Computed values

Calculations on Li2Ga2S3Se (C2) with r2SCAN yield an a-axis length of 11.80 angstrom, a b lattice parameter of 5.617 angstrom, a c of 5.685 angstrom, a ρ of 3.283 g cm⁻³, a mean distance to the closest neighbouring atom of 2.335 angstrom and an angle β between the conventional lattice vectors a and c of 118.1 °.
Calculations on HfSe3 (hafnium triselenide) (P21/m) with r2SCAN+D3(BJ) yield an a-axis length of 5.398 angstrom, a b lattice parameter of 3.725 angstrom, a c of 9.456 angstrom, a ρ of 7.320 g cm⁻³, a mean distance to the closest neighbouring atom of 2.531 angstrom and an angle β between the conventional lattice vectors a and c of 97.57 °. As measured, it has a = 5.379 Å (295 K, powder X-ray diffraction, on the paper's own axes).
Calculations on delta-AuSn (P63/mmc) (+1.2% biaxial strain in the (0001) plane) with r2SCAN yield an a-axis length of 4.411 angstrom, a c of 5.542 angstrom, a ρ of 11.23 g cm⁻³, a mean distance to the closest neighbouring atom of 2.835 angstrom, a shortest Au nearest-neighbour distance of 2.771 angstrom and a maximum distance from Au to its first-shell neighbors of 2.899 angstrom. In experiments on unstrained AuSn (hexagonal, P63/mmc), a = 4.328, c = 5.523 Å. In experiments on unstrained AuSn (δ, P63/mmc), the density is 11700 kg/m³.
With PBEsol, we obtain for Al3PSb2 (P3m1) (at 3 GPa) an a-axis length of 4.123 angstrom, a c of 10.15 angstrom, a ρ of 3.952 g cm⁻³, a mean distance to the closest neighbouring atom of 2.478 angstrom, a shortest Sb nearest-neighbour distance of 2.573 angstrom and a maximum distance from Sb to its first-shell neighbors of 2.618 angstrom.